DFT results

crystal & space group & case & theory & remark & result & observed \\
\hline
Nb$_{2}$Pt & P4/nmm & - & r²SCAN & - & density of states within about 0.2 eV of the Fermi energy 0.770 states/eV per atom & - \\
RePd$_{2}$PtO$_{6}$ & Cmmm & - & r2SCAN+rVV10 & - & computed band gap 0.00 eV & - \\
HfNb$_{5}$ & Cmmm & P = 7.5 GPa & r²SCAN & - & average volume per atom 17.9 Å³/atom & - \\
V$_{5}$Pt & Cmmm & at the lattice parameters of Ta$_{5}$Pt & PBEsol & - & average nearest-neighbor distance ⟨d$_{NN}$⟩ 2.733 Å; mean first-shell distance at the V site 2.963 Å & - \\
LuNi$_{2}$B$_{2}$C & I4/mmm & uniaxially strained by +0.5% along [001] & PET-MAD-S 1.6 (machine-learned potential) & - & average volume per atom 10.4 Å³/atom & - \\
ZrZn$_{3}$ & P6$_{3}$/mmc & - & MACE-MPA-0 (machine-learned potential) & - & average volume per atom 16.6 Å³/atom & - \\
Mg$_{4}$ZnS$_{2}$Se$_{3}$ & Imm2 & - & PET-OMat-S (machine-learned potential) & - & bulk elastic modulus 51 GPa & - \\
shcherbinaite (V$_{2}$O$_{5}$) & - & uniaxially strained by +3% along [010] & GW (G₀W₀@r2SCAN) & - & computed band gap 3.47 eV & unstrained V2O5 (Pmmn): optical gap = 2.31 eV (powder, diffuse reflectance) \\
Ca8N2P2TeSe & Amm2 & - & PBEsol & - & average volume per atom 22.8 Å³/atom & - \\
LaEuPo$_{2}$ & P4/mmm & +2.25% shear deformation between [001] and [100] & PBEsol+U & - & total magnetic moment per atom 1.76 Bohr magnetons per atom & - \\
TiNbRu$_{3}$Ga & Amm2 & uniaxially strained by -3% along [001] & r²SCAN & without LO-TO splitting & top zone-centre optical mode 293 1/cm & - \\
HfO2 & Pca21 & - & r2SCANh & - & computed minimum direct energy gap 6.014 eV & HfO2 (monoclinic, P21/c): smallest direct gap = 5.61 eV (powder, 300 K, diffuse reflectance) \\
Ti$_{6}$WMoC$_{4}$ & R3m & - & SevenNet-l3i5 (machine-learned potential) & - & G$_{VRH}$ 70.70 GPa; E$_{VRH}$ 187.1 GPa; C$_{11}$ 287.8 GPa; C$_{12}$ 144.6 GPa; C$_{13}$ 117.5 GPa; C$_{33}$ 260.4 GPa & - \\
CaInP & P3m1 & - & PBEsol+D3(BJ) & - & enthalpy of formation -0.69 eV per atom & - \\
Ca$_{4}$AuGa & P4/mmm & at the lattice parameters of Sr$_{4}$AuGa & HSE06 & - & computed band gap 0.00 eV & - \\
LuAlB$_{2}$O$_{6}$ & R$\bar{3}$ & - & PBEsol & doubtful & harmonic average of the effective mass of holes over crystal directions 1.274 m_e & - \\